DFT results

Cu2CdSiSeTe3 (space group Cm) (-3% uniaxial strain along [100], other dimensions held) was studied in GW (G₀W₀@HSE06), where its calculated band gap Eg equals 1.34 eV.

AuGeAs (space group P3m1) was studied in PBEsol, where its cell volume per atom equals 18.7 A^3/atom.

Within PBEsol on HSE06 bands+SOC, IrKSe₂ (space group R3m) is found to have an isotropic average of the electron mobility at T = 300 K of 188.0 cm² V⁻¹ s⁻¹, a μn (⊥ c, T = 300 K) of 233.8 cm² V⁻¹ s⁻¹, a 300 K electron mobility along the crystallographic c-axis of 96.42 cm² V⁻¹ s⁻¹, an orientation-averaged mobility of holes at 300 K of 19.20 cm² V⁻¹ s⁻¹, a mobility of holes parallel to the basal plane at T = 300 K of 24.57 cm² V⁻¹ s⁻¹ and a hole drift mobility μp (∥ c, T = 300 K) of 8.449 cm² V⁻¹ s⁻¹.

Within rVV10, CS2 (space group Cmce) (at 3 GPa) is found to have a cell volume per atom of 20.6 A^3/atom.

Within HSE06, Li2CdSiSe3Te (space group Cm) is found to have a calculated min. direct gap of 2.493 eV.

PdCo₃Fe₂ (space group P4mm) (in the unit cell of Fe₂Co₃Ni) was studied in r²SCAN, where its total magnetic moment per atom equals 1.87 μB per atom.

Be2MgHgSe4 (space group I-4) was studied in GLLB-SC, where its harmonic mean of the directional hole effective masses equals 0.390 mₑ.

CuAuMg₄ (space group I422) was studied in HSE06 (remark: doubtful: it includes the strain energy of another functional's geometry), where its formation energy per atom equals -0.29 eV/atom.

BiCaO₂Cl (space group Cmcm) was studied in r²SCAN, where its ρ_calc equals 5.634 g/cm^3, its average nearest-neighbor distance equals 2.440 angstrom, its lattice parameter a equals 5.594 angstrom, its b equals 12.07 angstrom, its cell parameter along the c axis equals 5.527 angstrom and its average Ca-site bond length (4 nearest neighbors) equals 2.314 angstrom.

Hf₃Te₂SeH₃I₃ (space group Cm) was studied in HSE06+D3, where its cell volume per atom equals 21.9 A^3/atom.

AgIn2SbTe2 (space group I-4m2) was studied in rVV10, where its min. optical phonon freq. at Γ (imag. as negative) equals 24.52 cm⁻¹.

V₂CGe (space group C2/m) was studied in HSE06 (remark: doubtful: it includes the strain energy of another functional's geometry), where its formation energy per atom equals -0.49 eV/atom.

Ga₄SrO₇ (space group C2/c) (+1.6% strain applied along the [001] axis) was studied in HSE06, where its calculated band gap Eg equals 4.38 eV.

Within DD-r²SCANH+SOC, GaAl₃Zn₄As₄O₄ (space group P1) is found to have a calculated band gap Eg of 1.68 eV.

MgZrRhIn (space group F-43m) was studied in PBEsol+DMFT, where its largest long-lived d-shell local moment in the paramagnetic state equals 0.083 μ_B, its max. instantaneous d moment equals 1.192 μ_B and its quasiparticle mass enhancement equals 1.062.

Within HSE06, pyrite-type SiO2 (space group Pa-3) (at 1.5 GPa) (remark: without LO-TO splitting) is found to have a highest-frequency Γ mode without LO–TO splitting of 847 cm⁻¹. As measured, SiO2 (P42/mnm) at ambient pressure has a highest zone-centre phonon of 966.2 cm⁻¹ (Raman).

Within HSE06, ordered GaP₀.₂₅Sb₀.₇₅ (space group R3m) is found to have a cell volume per atom of 26.7 A^3/atom.

W₂CaBaO₈ (space group I4̄) was studied in PBEsol, where its ne − no equals 0.009.

chalcostibite CuSbS2 (space group Pnma) (at 8 GPa) was studied in sX-LDA, where its calculated band gap Eg equals 1.45 eV. Experimentally, CuSbS2 (Pnma) has an optical gap of 1.5 eV (surface oxidised to antimony oxide, optical measurements).

MgCd2S3 (space group P-3m1) (-1% biaxial strain in the (0001) plane) was studied in HSE06, where its calculated band gap Eg equals 1.87 eV.

Within r²SCAN+D3(BJ), MoW₃S₄O₄ (space group Pm) (-1% strain applied along the [100] axis) is found to have a min. optical phonon freq. at Γ (imag. as negative) of 18.33 cm⁻¹.

Within HSE06, Hg₂MgS₃ (space group Cm) is found to have a cell volume per atom of 24.8 A^3/atom.

HSbS₂ (space group C2/m) was studied in HSE06+D3(BJ), where its calculated band gap Eg equals 1.88 eV.

Within r²SCAN+D3(BJ)-ATM, AgBC₄N₄ (space group P4̄3m) is found to have a static dielectric constant ε0 of 3.2.

Within AK13, Mg₂GeSiN₄ (space group I4̄) is found to have an average electronic part of the relative permittivity of 4.147, a n_avg (long-wavelength limit, mean over directions) of 2.036 and a ne − no of 0.080.

Al₂In₂AsN₃ (space group P3m1) was studied in LDA, where its cell volume per atom equals 15.1 A^3/atom.

Within PET-OMat-S (machine-learned potential), ordered Sn₀.₇₅Ge₀.₂₅O (space group R3) is found to have a Γ-point frequency of the computational cell's topmost phonon branch of 452.2 cm⁻¹ and an energy of mixing ΔE_mix (reference states: SnO and GeO, both in space group P213) of -6.616 meV atom⁻¹.

CsCl-type FeSi was studied in PBEsol, where its average Fermi velocity equals 1.595 10⁵ m/s, its GH equals 124.0 GPa, its Young's modulus E in the Hill approximation equals 321.1 GPa, its second-order elastic constant C11 equals 464.9 GPa, its second-order elastic constant C12 equals 157.8 GPa and its second-order elastic constant C44 equals 107.5 GPa. In experiments on FeSi (P213), the shear modulus is 116.5 GPa (ultrasonic interferometry with synchrotron X-rays) and the Young's modulus is 310 GPa.

Within CHGNet 0.3.0 (machine-learned potential), Pt₅W (space group P6̄2m) (remark: without LO-TO splitting) is found to have a highest-frequency Γ mode without LO–TO splitting of 139 cm⁻¹.

SrPt2Al9 (space group P6/mmm) was studied in MACE-MPA-0 (machine-learned potential), where its incompressibility equals 87 GPa.

ordered Mg₀.₅Hg₀.₅S (space group R3̄m) (biaxial ε∥ = +0.5%, (0001) plane) was studied in DD-RSH-CAM, where its calculated band gap Eg equals 3.03 eV.

Pd₈CuCo (space group Cmmm) (at 9 GPa) was studied in SevenNet-0 (machine-learned potential), where its min. optical phonon freq. at Γ (imag. as negative) equals 87.33 cm⁻¹.